Crystal & Symmetry & Case & measured & Method & Remark & Result \\
\hline
tetragonal Ga$_4$InRhY & P4/mmm & $\mathrm{Sn_{Ga}}$, 1/16 substitution & - & PBEsol & - & substitutional energy 0.4 eV \\
monoclinic Fe$_2$Pd$_5$ & C2/c & (001)-oriented surface, film 10.5 angstroms in thickness & - & r2SCAN & - & magnetic moment 1.2 μB/atom \\
tetragonal SeSiY$_2$ & I4$_1$/amd & - & - & MACE-MPA-0 (machine-learned potential) & without LO-TO splitting & highest optical phonon frequency at Γ 291 1/cm \\
tetragonal BaGa$_6$Ir & P4/mmm & $\mathrm{Ga_{Ir}}^{0}$, 32-atom simulation cell, with respect to the elemental phases & - & vdW-DF-C09 & doubtful: it includes the strain energy of another functional's geometry & E$_{form}$ 0.7 eV \\
monoclinic Mg$_3$Rh$_2$Zn$_4$ & C2/m & (001)-oriented surface, film 7.7 angstroms in thickness & - & v2-sregTM & - & electronic DOS in a window of about ±0.2 eV centered on the Fermi energy 0.410 states/eV per atom \\
La2AsTe & R-3m & - & - & optB86b-vdW & - & electronic DOS in a window of about ±0.4 eV centered on the Fermi energy 0.446 states/eV per atom \\
monoclinic CdGe$_2$O$_6$Zn & C2/c & (001)-oriented surface, film 10.6 angstroms in thickness & - & r2SCAN & - & electron affinity χ 4.9 eV \\
orthorhombic Ag$_3$Ga$_2$Sc$_2$ & Cmmm & (110)-oriented surface, film 12.0 angstroms in thickness & - & r²SCAN+D3(BJ)-ATM & - & calculated energy band gap 0.0 eV \\
tetragonal CaFe$_4$O$_{12}$Sr$_3$ & P4/mmm & - & - & HSE06 & - & electronic DOS in a window of about ±0.4 eV centered on the Fermi energy 0.086 states/eV per atom; DOS spin polarization near E$_F$ 99.39 %; max. atomic spin moment m$_s$ 3.604 μB \\
triclinic Cd$_4$HgS$_4$Se & P1 & $\mathrm{Cl_{S}}$ (site 4 of 4), 1/16 substitution & - & r2SCAN & - & calculated largest E$_g$ near the Fermi energy 1.036 eV; calculated highest occupied to lowest unoccupied eigenvalue gap 0.000 eV \\
yavapaiite-type BaO$_8$P$_2$Zr & - & $\mathrm{V_{O}}^{0}$ (site 1 of 3), supercell size: 36 atoms & - & PBEsol & - & calculated largest E$_g$ near the Fermi energy 3.213 eV; calculated highest occupied to lowest unoccupied eigenvalue gap 3.213 eV \\
Ni$_3$Rh & - & (100)-cut slab, ~8 Å slab cut parallel to {0001} of the hexagonal parent structure, with Pd occupying the outermost Ni sites & - & PBEsol & - & magnetic moment 0.6 μB/atom \\
tetragonal Cd$_4$HgTe$_5$ & I$\bar{4}$m2 & (100)-oriented surface, film 9.2 angstroms in thickness & bulk Cd4HgTe5 (alloy, F-43m): band gap 1.05 eV (300 K, optical transmission) & HSE12s & - & calculated lowest direct bandgap 1.931 eV \\
rhombohedral BiF$_6$Tl & R$\bar{3}$ & $\mathrm{Sb_{Bi}}$, 1/4 substitution & - & HSE06 & - & calculated largest E$_g$ near the Fermi energy 2.692 eV; calculated highest occupied to lowest unoccupied eigenvalue gap 2.692 eV \\
tetragonal AsLa$_2$O$_2$PPd$_2$ & P4mm & $\mathrm{Si_{As}}$, 1/4 substitution & - & PET-OMat-S (machine-learned potential) & - & substitutional energy 0.1 eV \\
tetragonal BrCl$_6$CsCuK & I$\bar{4}$m2 & - & - & r2SCAN & - & cell volume per atom 30 A^3/atom \\
Ag2Al & C2/c & (001) surface, 4.6 Å film & - & HSE06 & doubtful & WF 4.5 eV \\
triclinic CuF$_5$Hg & P$\bar{1}$ & $\mathrm{V_{F}}^{0}$ (next to 2 Cu), supercell size: 28 atoms & - & HSE06 & - & calculated highest occupied to lowest unoccupied eigenvalue gap 0.935 eV; total spin moment m$_s$ of the cell 1 μB; max. atomic spin moment m$_s$ 1.191 μB \\
tetragonal AuPdSc$_2$ & P4/mmm & $\mathrm{Zr_{Sc}}$, 1/16 substitution & - & r²SCAN+SOC & doubtful: it includes the strain energy of another functional's geometry & substitutional energy 0.8 eV \\
monoclinic CsGaSe$_2$ & C2 & - & - & PBEsol & - & calculated largest E$_g$ near the Fermi energy 2.444 eV; calculated highest occupied to lowest unoccupied eigenvalue gap 2.444 eV \\
trigonal Al$_9$Pd$_{13}$ & P$\bar{3}$m1 & $\mathrm{Sn_{Al}}$ (site 1 of 3), 1/18 substitution & - & r²SCAN+rVV10 & doubtful: it includes the strain energy of another functional's geometry & substitutional energy 0.8 eV \\
tetragonal ruthenium dioxide & P4$_2$/mnm & $\mathrm{N_{O}}$, 6.25% N doping & - & r²SCAN+rVV10 & - & electronic DOS in a window of about ±0.4 eV centered on the Fermi energy 0.600 states/eV per atom \\
LaY2Ir7Cu2 & C2/m & Sc substituting for Y, 1 in 6 & - & PET-OMAD-S (machine-learned potential) & - & substitutional energy 0.2 eV \\
rhombohedral Au$_2$CuGaSc$_4$ & R$\bar{3}$m & (11$\bar{2}$0)-oriented surface, film 4.7 angstroms in thickness & - & HSE12s & - & calculated energy band gap 0.0 eV \\